DFT results

Calculations on Hf₂W₄Mo₂Si₁₅As [Amm2, #38] with WC yield a density of states N(E) averaged over approximately EF ± 0.4 eV of 0.281 states/eV per atom.
With PBEsol, we obtain for Ta3NbV6Si6 [Amm2] a density of states N(E) averaged over approximately EF ± 0.4 eV of 0.671 states/eV per atom.
Calculations on a two-dimensional crystal of In₂Ga₄Te₃S₃ [Cm, #8] (1 layer) with vdW-DF-cx (remark: doubtful) yield an EA of 3.95 eV.
Calculations on RhPd₈ [I4/mmm, #139] with MS-PBEl yield a density of states N(E) averaged over approximately EF ± 0.4 eV of 1.708 states/eV per atom.
With MS0, we obtain for Ta₂VMoC₂ [P3m1, #156] a density of states N(E) averaged over approximately EF ± 0.4 eV of 0.411 states/eV per atom.
Calculations on the (112̄0) surface plane of Au₃Ag₂In₄ [P3m1, #156] (9.0 Å film) with r2SCAN yield a workfunction of 4.38 eV.
With r2SCAN, we obtain for the (112̄0) surface plane of AgF₂H [R3̄m, #166] (9.2 Å film) an EA of 3.76 eV.
With HSE06, we obtain for GaAl₂AsSb₂ [Cm, #8] a formation energy of -0.36 eV atom⁻¹.
With HSE06, we obtain for the (010) surface of TaW2Mo [Immm] (6.7 Å film) a density of states N(E) averaged over approximately EF ± 0.2 eV of 0.765 states/eV per atom.
Calculations on the (100) surface of K2CdCl4 [C2/m] (11.5 Å film) with PBEsol yield a calculated bandgap energy of 3.73 eV.
Calculations on a two-dimensional crystal of TiMoReS₆ [Cm, #8] (2 layers) with r2SCAN+D3(BJ) yield an energy of cleavage of 0.48 J/m2.
Calculations on Ca₂Ni₄ZnP₃ [P4̄m2, #115] with r2SCAN yield a unit cell dimension a of 3.948 angstrom and a c-axis length of 9.296 angstrom.
Calculations on the (110) surface of CaZnSn [F-43m] (11.7 Å film) with r2SCAN yield a density of states N(E) averaged over approximately EF ± 0.2 eV of 0.139 states/eV per atom.
Calculations on a neutral Te vacancy (site 1 of 6) in MgHg₂Te₃ [P3m1, #156] (48-atom cell) with B3LYP yield a calculated maximum bandgap in the neighbourhood of the Fermi energy of 1.109 eV and a calculated E_gap (HOMO-LUMO) of 1.109 eV.
Calculations on CSi₄ [Imm2, #44] with r2SCAN+rVV10 yield a density of states N(E) averaged over approximately EF ± 0.4 eV of 0.055 states/eV per atom.
With PBEsol, we obtain for SrMgLaIn [P4mm] a volume per atom of 31.7 Å3/atom.
With PBEsol, we obtain for a neutral Mn vacancy (site 1 of 2) in RuMn₃S₆ [R3̄, #148] (30-atom cell) (remark: not the ground state) a mean outward displacement of first-shell atoms from the defect site of -0.075 angstrom and a maximum host-atom displacement of 0.136 angstrom.
With PBEsol, we obtain for Fe₂Ni₁₂AlGa [I4/mmm, #139] a net magnetic moment μ of 0.66 Bohr magnetons per atom.
With r2SCAN+rVV10, we obtain for a neutral Pb vacancy in KPbP [P6₃mc, #186] (24-atom cell, from the pure elements) a formation energy of 2.89 eV.
Calculations on the (001) surface plane of B1 plutonium monoantimonide (15.3 Å film) with PBEsol+SOC yield a workfunction of 3.95 eV.
Calculations on the (112̄0) surface plane of calcium nitride [P3̄m1, #164] (11.5 Å film) with HSEsol yield an EA of 1.79 eV.
Calculations on the (100) surface plane of SrNiSiN [P4/nmm, #129] (7.5 Å film) with PBEsol yield a workfunction of 3.06 eV.
With PBEsol, we obtain for a (100) film of Mn4GaAl (about 8 Å thick ({110} on the underlying tetragonal axes), with Si for the outermost Al) (remark: doubtful) a net magnetic moment μ of 0.07 Bohr magnetons per atom.
Calculations on Rb₂LiDyBr₆ [P4/mmm, #123] with PET-OMat-S (machine-learned potential) yield a single-crystal elastic constant C44 of 7.74 GPa, a Poisson's ratio νH in the Hill approximation of 0.288, a polycrystalline longitudinal elastic wave velocity vl of 2.599 km s⁻¹, a transverse wave speed cT in a polycrystalline solid of 1.419 km s⁻¹ and a ΘD (elastic) of 144.3 K.
With PET-OMat-S (machine-learned potential), we obtain for CuInS2 [Pna21] a volume per atom of 21.7 Å3/atom. In the lab, CuInS2 (I-42d) shows a volume of 21.22 Å³/atom (diffraction).
With PBEsol, we obtain for a neutral Ca vacancy in Ca₃InN₃ [P6₃/m, #176] (28-atom cell, from the pure elements) (remark: doubtful: the cell isn't fully relaxed) a formation energy of 4.64 eV.
Calculations on substitutional Ta on the Hf site in HfZr₂Cu [P4/mmm, #123] (1 in 8) with PBEsol yield a substitution energy of 0.45 eV.
Calculations on the (110) surface plane of NbRu₅Si₄ [P4/mmm, #123] (6.2 Å film) with HSE06 (remark: doubtful: it includes the strain energy of another functional's geometry) yield a surface energy γ of 2.24 J/m2.
With r2SCAN, we obtain for Au₇In₆Sb₂ [P3̄m1, #164] a unit cell dimension a of 4.581 angstrom and a c-axis length of 19.19 angstrom.
Calculations on the (112̄0) surface plane of Ga₄BP₄Sb [R3m, #160] (5.7 Å film) with r2SCAN yield a calculated bandgap energy of 0.00 eV.
With GFN1-xTB (tight binding), we obtain for substitutional P on the Ge site (site 3 of 5) in Ge₅Si₂C [Pm, #6] (1 in 20) a density of states N(E) averaged over approximately EF ± 0.4 eV of 0.208 states/eV per atom.
Calculations on substitutional Bi on the Sn site (site 2 of 2) in MgSn₄Te₅ [C2/m, #12] (1 in 12) with PBEsol (remark: doubtful) yield a substitution energy of 0.67 eV.